Computed values

crystal & space group & case & method & computed band gap [eV] & measured \\
\hline
hexagonal PdNiSn & No. 189 & - & r²SCAN & 0.00 & - \\
B4 MgSe & - & -2.25% [11$\bar{2}$0] uniaxial strain & r²SCAN & 3.35 & unstrained MgSe (zinc blende, F-43m): band gap = 4.05 eV (300 K) \\
BaIn2O4 & R-3m & +5.4% shear strain between [1-100] and [11-20] & HSE06+D3 & 2.39 & unstrained BaIn2O4 (monoclinic, P21/c): band gap = 2.8 eV (powder, diffuse reflectance) \\
CsCrTe2 & R3m & - & r²SCAN & 0.62 & - \\
trigonal InScN$_{2}$ & No. 164 & P$\bar{3}$m1 configuration, 25% heteroatomic pairs & r2SCAN+rVV10 & 1.06 & - \\
Sc2VAsO8 & Amm2 & +2.25% biaxial strain in the (001) plane & evGW0@r2SCAN & 6.28 & - \\
trigonal FrAg$_{3}$S$_{2}$ & No. 164 & - & HSE06 & 3.13 & - \\
cubic Zr$_{3}$Ir & No. 223 & - & LAK & 0.00 & Zr3Ir (I-42m): band gap = 0 eV (a metal, no gap) \\